Simulation summary

TiSn₂Se₃S₃ (space group R3); rev-vdW-DF2; volume per atom 23.8 Å³/atom
Li₂CaY₃S₆ (space group C2/m); DFT-PBEsol; Debye temperature derived from elastic moduli 409.8 K
ZrRhAl5 (space group P4/mmm); vdW-DF3-opt2; calculated bandgap 0.00 eV
Hg₃S₂Te (space group Cc), ordered, space group P1; PET-OMat-S (machine-learned potential); formation enthalpy -0.12 eV per atom
NaLiTiTeO6 (space group R3); mBJ; calculated E_g (direct) 4.506 eV
SrAg₂Sn₃ (space group P6/mmm), at the lattice parameters of SrAg₂Al₃; DFT-HSE06; N(E) within ~0.2 eV of E_F 0.271 states/eV per atom
MgSc₂N (space group P6₃/mmc); DFT-PBEsol; N(E) within ~0.2 eV of E_F 0.981 states/eV per atom
Cu₂HgSiS₄ (space group I4̄2m); DFT-r2SCAN; formation enthalpy -0.50 eV per atom
Mn₂Au₅ (space group C2/m), ferromagnetic; DFT (LDA); volume per atom 15.7 Å³/atom; vs measured: Mn2Au5 (C2/m): volume = 16.67 Å³/atom (diffraction)
ordered Al₀.₅In₀.₅S (space group R3̄m); DFT-HSE06; N(E) within ~0.2 eV of E_F 0.029 states/eV per atom
CaNiSn (space group P4/nmm), +2% uniaxial strain along [001]; PET-OMat-S (machine-learned potential); volume per atom 22.9 Å³/atom
Au₂CuSn₄ (space group C2/m), pressure: 1.5 GPa; PET-OMAD-S (machine-learned potential); volume per atom 21.6 Å³/atom
CrCo₂B₄ (space group Immm); DFT-PBEsol (remark: without LO-TO splitting); highest optical phonon frequency at Γ 934 cm-1
MoC (molybdenum monocarbide) (space group F4̄3m); OFR2; N(E) within ~0.2 eV of E_F 0.632 states/eV per atom; Fermi velocity averaged over the Fermi surface 3.622 10⁵ m/s; energy relative to the WC-type phase 615.1 meV/atom
Ba₃Sc₂HfO₉ (space group P3̄m1), (0001) biaxial strain, ε = +0.5%; DFT-PBEsol; N(E) within ~0.4 eV of E_F 0.799 states/eV per atom; strain energy E_s 0.430 meV/atom; average in-plane stress (tensile positive) 1.141 GPa
C₄Br₂F₆Te (space group C2/c); CAM-B3LYP+SOC; calculated bandgap 6.42 eV